Computed values

- BaZnO2 [P3121]: SCAN+rVV10 volume per atom 16.6 Å³/atom; vs measured: volume = 17.00 Å³/atom (diffraction)
- zinc silicate phase III: PET-OMat-S+D3(BJ) (machine-learned potential) volume per atom 12.6 Å³/atom; vs measured: Zn2SiO4 (R-3): volume = 12.46 Å³/atom (diffraction)
- MoV2 [P-3m1]: LDA volume per atom 13.4 Å³/atom
- PtRhHfSi [I-4m2]: r²SCAN volume per atom 15.4 Å³/atom
- Pt3Ta [P4/mmm]: PET-MAD-S 1.6 (machine-learned potential) volume per atom 15.8 Å³/atom; vs measured: Pt3Ta (Pmmn): volume = 15.39 Å³/atom (diffraction)
- Al3Rh [P4/nmm]: rev-vdW-DF2 volume per atom 15.2 Å³/atom
- CaAl2Si2-type BaCd2As2 [P-3m1]: PBEsol volume per atom 26.7 Å³/atom
- LaKGe2O6 [Imm2]: LC-ωPBE (remark: doubtful) volume per atom 10.8 Å³/atom
- Pb3Si2Ge [Cm]: r²SCAN volume per atom 30.3 Å³/atom
- ordered Hg0.25Zn0.75S0.25Te0.75 [R3m]: SevenNet-l3i5 (machine-learned potential) volume per atom 28.9 Å³/atom
- ordered In0.6Ga0.4As0.8P0.2 [Cm]: r²SCAN volume per atom 25.5 Å³/atom
- PtFeSrP2 [I-4m2]: MACE-MPA-0 (machine-learned potential) volume per atom 18.3 Å³/atom